1. HgZnS2 [R3m, No. 160], lattice fixed to that of HgZnSe2: B3LYP computed smallest direct gap 1.467 eV
2. PbCdS2 [R3m, No. 160], lattice fixed to that of PbCdSe2: HSE06@PBE computed smallest direct gap 2.351 eV
3. NaInS2 [R-3m, No. 166]: HSE06@PBE computed smallest direct gap 3.009 eV
4. ScBi2AlO6 [R3, No. 146], +1% equibiaxial strain in (0001): HSE computed smallest direct gap 4.284 eV
5. Ge3Si [R3m, No. 160], -0.75% equibiaxial strain in (0001): LDA computed smallest direct gap 0.645 eV
6. NiAs-type manganese monoselenide: PBE0 computed smallest direct gap 3.158 eV, largest atomic spin magnetic moment 4.404 μB [measured: MnSe (F-43m): band gap = 3.4 eV (film)]
7. zincblende gallium monophosphide [F-43m, No. 216], [110] axis strained uniaxially by -1%: GW (G₀W₀@PBE) computed smallest direct gap 2.733 eV [measured: unstrained GaP (F-43m): smallest direct gap = 2.78 eV (298 K, at zone centre)]
8. NaAgNb2O6 [R3, No. 146]: HSE06@PBE computed smallest direct gap 4.052 eV